Calculated properties

- Na2PtO3 (space group Fddd): PBE lattice constant a 6.466 Å, lattice constant b 9.070 Å, lattice constant c 19.02 Å, density 6.884 g/cm³, mean distance to the nearest neighbour 2.155 Å, shortest distance from O to its first shell of neighbours 2.072 Å [experimental value: a = 6.282, b = 9.062, c = 18.838 Å (diffraction, on the paper's own axes)]
- NiVTe4 (space group P21/m), uniaxial strain ∥ [010]: +2.4%: PBEsol density of states within about 0.4 eV of the Fermi level 0.624 states/eV per atom, energy relative to the unstrained cell 1.833 meV/atom, uniaxial stress, positive in tension 1.066 GPa
- GeSc4Te7 (space group P-3m1): HSE06 computed smallest direct gap 1.803 eV
- Ni3TeO6 (space group R3), -1% (0001) biaxial strain: PBEsol (remark: doubtful: the gap is so narrow that the bands may be inverted) hole mass (harmonic mean over directions) 2.537 m_e